Simulation summary

tetragonal MnInAl₂ (#139) / PBEsol / a 3.901 Å / unit cell dimension c 8.209 Å / ρ 5.947 g/cm^3 / mean distance to the closest neighbouring atom 2.759 Å
rhombohedral KAgCl₂ (#166) / PET-OMat-S (machine-learned potential) / formation energy per atom -1.34 eV per atom
orthorhombic Hf₃CN₂ (#71) / HISS+SOC / calculated energy band gap 0.00 eV
rhombohedral LaPdCuGa (#160) / PBEsol / calculated energy band gap 0.00 eV
rhombohedral HgMnSe₂ (#160) / r2SCAN (remark: not the ground state) / density of states within about 0.2 eV of the Fermi energy 0.027 states/eV per atom / electron spin polarization in an energy window around EF 85.27 % / maximum atom-resolved spin moment 4.535 μB
tetragonal Ti₆Nb₂Pd₃Pt (#107) / GAM / calculated energy band gap 0.00 eV
baddeleyite-type TiO₂, (001) in-plane biaxial strain of +1.5% / B3PW91 / calculated direct band gap 4.082 eV; vs measured: unstrained TiO2 (anatase, I41/amd): smallest direct gap 3.98 eV (experiment quoted from earlier work)
cubic ZrMnCoGe (#216) / MACE-MPA-0 (machine-learned potential) / average volume per atom 14.3 Å³ per atom
monoclinic BaCN₂ (#12) / BLYP / calculated energy band gap 2.96 eV
Ga2Al2As3P (R3m) / r2SCAN (remark: without LO-TO splitting) / highest-frequency Γ mode without LO–TO splitting 438 cm⁻¹
hexagonal TaIrGe (#187) / r2SCAN / ρ 16.09 g/cm^3 / mean distance to the closest neighbouring atom 2.612 Å / a 4.308 Å / unit cell dimension c 2.862 Å / ⟨dNN⟩ (Ta site, 14-fold coordination) 2.868 Å
trigonal Ni₂CuAl₂ (#156) / PBEsol / bulk modulus 147 GPa
Hf6N2O (P-31m), on the lattice of Ti6N2O / PBEsol / phonon-limited basal-plane resistivity at room temperature 38.37 μΩ cm / phonon-induced electrical resistivity in the c direction at room temperature 29.91 μΩ cm / EPC constant λ 0.601 / electron MFP at room temperature 3.509 nm
orthorhombic Y₂Pd₂CdHgGe₄ (#21) / r2SCAN (remark: doubtful: the cell and its end members may not have kept one structure) / alloy formation enthalpy from the I-4m2 parent compounds YPdCdGe₂ and YPdHgGe₂ 1.734 meV/atom
B4PBiSb2 (R3m) / HSE06 / calculated direct band gap 0.928 eV / direction-averaged hole mass mh (harmonic mean) 0.209 m0
rhombohedral Pb₅S₄Te (#166) / SOGGA (remark: doubtful) / electron effective mass m* 0.13 m0
hexagonal SrAg₂Al₃ (#191) / PBEsol / bulk modulus 77 GPa
orthorhombic HfRhPdAg (#47) / HSE06 / formation energy per atom -0.73 eV per atom
monoclinic Tl₂Ga₂S₂TeSe (#6) / LDA / average volume per atom 24.0 Å³ per atom
rhombohedral VNb₄ (#166) / r2SCAN / density of states within about 0.2 eV of the Fermi energy 1.529 states/eV per atom / free-carrier plasma energy averaged over all directions 6.939 eV / Drude plasma frequency for light polarized in the basal plane 6.819 eV / c-axis unscreened plasma energy 7.172 eV / orientation-averaged ρλ product 5.013 10⁻¹⁶ Ω m² / product of resistivity and electron mean free path in the ab plane 5.143 10⁻¹⁶ Ω m²
Hg7Se6Te (R3m), at 2 GPa / r2SCAN / a 4.357 Å / unit cell dimension c 74.73 Å / ρ 8.131 g/cm^3 / mean distance to the closest neighbouring atom 2.653 Å / d_min(Hg–first shell) 2.618 Å / longest Hg bond length in the first coordination shell 2.801 Å
hexagonal PtAuGa (#194) / MACE-MPA-0 (machine-learned potential) / average volume per atom 16.2 Å³ per atom
Ta2NbSi3C6 (P3m1) / optB86b-vdW / average volume per atom 12.4 Å³ per atom
Mg2NiN2 (C2/m) / LDA (remark: doubtful: it includes the strain energy of another functional's geometry) / formation energy per atom -0.55 eV per atom